Lattice constant a: theory against experiment

YbPt3 (Pm-3m). Calculations give 4.039 Å with GGA-PBEsol. In the lab it is 4.04 Å (diffraction), 4.045 Å (diffraction) and 4.035 Å (X-ray powder diffraction).

LiPN2 (I-42d). Calculations give 4.532 Å with GGA-PBEsol and 4.56 Å with GGA-PBE. Measurements give 4.566 Å (tetragonal) and 4.575 Å.

C15 Be2Cu. Calculations give 6.005 Å with GGA-PBE and 5.962 Å with r²SCAN. In the lab it is 5.95 Å (Cu2Mg type (C15)).

R-phase BiFeO3. Calculations give 5.578 Å with PBE0, 5.587 Å with r2SCAN+U, 5.577 Å with HSE06, 5.545 Å with GGA-PBEsol, 5.482 Å with LDA, 5.619 Å with GGA-PBE, 5.561 Å with vdW-DF-cx and 5.575 Å with r²SCAN. In the lab it is 5.56 Å (rhombohedral perovskite, 298 K, X-ray diffraction), 5.582 Å (rhombohedral distorted perovskite, 300 K, hexagonal setting, X-ray powder diffraction refinement), 5.571 Å (R3c, ceramic, 298 K, XRD Rietveld refinement) and 5.581 Å (rhombohedral perovskite, 298 K).

rock-salt YS. Calculations give 5.619 Å with BLYP, 5.528 Å with GGA-PBE, 5.497 Å with optB86b-vdW, 5.508 Å with r2SCAN+rVV10, 5.502 Å with PBE0, 5.514 Å with revTPSS, 5.417 Å with LDA and 5.508 Å with r2SCAN0. In the lab it is 5.5 Å (NaCl structure).

SrAg5 (P6/mmm). Calculations give 5.753 Å with GGA-PBE, 5.62 Å with GGA-PBEsol and 5.689 Å with r²SCAN. Measurements give 5.67 Å (hexagonal, x-ray diffraction), 5.644 Å (diffraction) and 5.68 Å (D2d).

nickelskutterudite (NiAs3) (Im-3). Calculations give 8.298 Å with GGA-PBEsol. Measurements give 8.28 Å (chloanthite (Ni-skutterudite)) and 8.33 Å (skutterudite, 298 K).

CaC2-type YC2. Calculations give 3.624 Å with GGA-PBEsol, 3.676 Å with r²SCAN and 3.677 Å with GGA-PBE. Experiment gives 3.664 Å (CaC2 type, 297 K, neutron diffraction), 3.661 Å, 3.661 Å (CaC2 type) and 3.677 Å (diffraction).

PoO2 (Fm-3m). Calculations give 5.425 Å with HSE06 and 5.453 Å with r²SCAN. In the lab it is 5.637 Å (fluorite type).

Zr4Al3 (P6/mmm). Calculations give 5.439 Å with r²SCAN. Experiment gives 5.433 Å (Z), 5.43 Å and 5.424 Å (hexagonal).

U4Te3O4 (I4/mmm). Calculations give 3.927 Å with GGA-PBEsol. Measurements give 4.01 Å (single crystal, single-crystal X-ray diffraction).

MnCoSn (P63/mmc). Calculations give 4.299 Å with GGA-PBEsol. Measurements give 4.248 Å (Ni2In type, 80 K, X-ray powder diffraction) and 4.258 Å (Ni2In type, 295 K, X-ray powder diffraction).

Dy2CN2O2 (P-3m1). Calculations give 3.693 Å with GGA-PBEsol. Measurements give 3.727 Å (powder X-ray diffraction).

PdF3 (P321). Calculations give 5.493 Å with r²SCAN and 5.414 Å with GGA-PBEsol. In the lab it is 5.05 Å (diffraction).

tetragonal BiOBr (P4/nmm). Calculations give 3.95 Å with GGA-PBE, 3.905 Å with GGA-PBEsol, 3.927 Å with r²SCAN, 3.883 Å with LDA, 3.905 Å with PBE0, 3.939 Å with revPBE+D3, 3.877 Å with HSEsol and 3.905 Å with HSE06. Experiment gives 3.915 Å (tetragonal) and 3.926 Å (PbFCl type, 298 K).

PuOI (P4/nmm). Calculations give 3.98 Å with rev-vdW-DF2 and 4.041 Å with rVV10. In the lab it is 4.034 Å (PbFCl type), 4.042 Å (PbFCl type) and 4.03 Å (PbFCl type).